Calculated properties

LaPt3P [I4mm] was studied in r2SCAN, where its volume equals 18.3 Å³ per atom.

Cs3LaAc2Te6 [C2/m] was studied in r²SCAN+rVV10, where its volume equals 44.7 Å³ per atom.

Within r²SCAN+rVV10, C3H4N4O2 [P21/c] is found to have a volume of 9.4 Å³ per atom. In the lab, it shows a volume of 9.93 Å³/atom (100 K, diffraction).

Zr3Rh2Au [P4/mmm] was studied in r2SCAN, where its volume equals 18.4 Å³ per atom.

Cu3NiO6 [Cmmm] was studied in r²SCAN+U, where its volume equals 9.8 Å³ per atom.

Within r²SCAN+rVV10, K3BiCl6 [P21/c] is found to have a volume of 30.7 Å³ per atom.

CsCeMnO3 [Cmcm] was studied in r²SCAN+U, where its volume equals 20.4 Å³ per atom.

Within r²SCAN+rVV10, C8H16Cl2N4O2 [P21] is found to have a volume of 9.0 Å³ per atom.

Within r2SCAN, BaMgAl [I4/mmm] is found to have a volume of 32.0 Å³ per atom.

LaCu8Al4 [I4/mmm] was studied in r2SCAN, where its volume equals 14.5 Å³ per atom.

Within r2SCAN, Zr10RhSb5 [I422] is found to have a volume of 21.7 Å³ per atom.

Hf8Al [I4/mmm] was studied in r2SCAN, where its volume equals 21.5 Å³ per atom.

Within r2SCAN, Mn3B [I-4] is found to have a volume of 10.2 Å³ per atom.

NaNpF4 [I41/amd] was studied in r²SCAN+U, where its volume equals 14.7 Å³ per atom.

Within r²SCAN+rVV10, Tl2Sr3Br8 [C2/m] is found to have a volume of 39.9 Å³ per atom.

In4GeSb2Po [I-42m] was studied in r²SCAN+rVV10, where its volume equals 34.2 Å³ per atom.

Within r2SCAN, Sc2Pd3Ga [P-3m1] is found to have a volume of 16.6 Å³ per atom.

Within r2SCAN, Sr3Pd3Al8 [Immm] is found to have a volume of 21.4 Å³ per atom.

Within r²SCAN+rVV10, C30H34N8O8 [P-1] is found to have a volume of 9.0 Å³ per atom.

Y2MgRh4P3 [P-4m2] was studied in r2SCAN, where its volume equals 16.4 Å³ per atom.

Within r2SCAN, Ca2Au6Zn3 [R-3c] is found to have a volume of 19.6 Å³ per atom.

Within r²SCAN+rVV10, Rb2B2Se7 [C2/c] is found to have a volume of 27.5 Å³ per atom. As measured, it has a volume of 27.76 Å³/atom (diffraction).

Sr2MgTaO6 [Fm-3m] was studied in r2SCAN, where its volume equals 12.8 Å³ per atom.

Pd3GaBi2 [Cmc21] was studied in r2SCAN, where its volume equals 20.2 Å³ per atom.

Ba2Cu2SbP [P-6m2] was studied in r²SCAN+rVV10, where its volume equals 26.0 Å³ per atom.

Within r2SCAN, LiAg4F5 [I4] is found to have a volume of 12.8 Å³ per atom.

Nb6GaSn [Pm-3] was studied in r2SCAN, where its volume equals 17.9 Å³ per atom.

Within r²SCAN+rVV10, Ag2ZrBr6 [R-3] is found to have a volume of 28.3 Å³ per atom.

CaPd4CuSn2 [R-3m] was studied in r2SCAN, where its volume equals 18.0 Å³ per atom.

Fr2AmCl6 [I4/mmm] was studied in r²SCAN+rVV10, where its volume equals 32.9 Å³ per atom.

Pd9In2Sn [P4/mmm] was studied in r2SCAN, where its volume equals 16.0 Å³ per atom.

Within r²SCAN+rVV10, RbSi3As3 [Pbam] is found to have a volume of 26.0 Å³ per atom.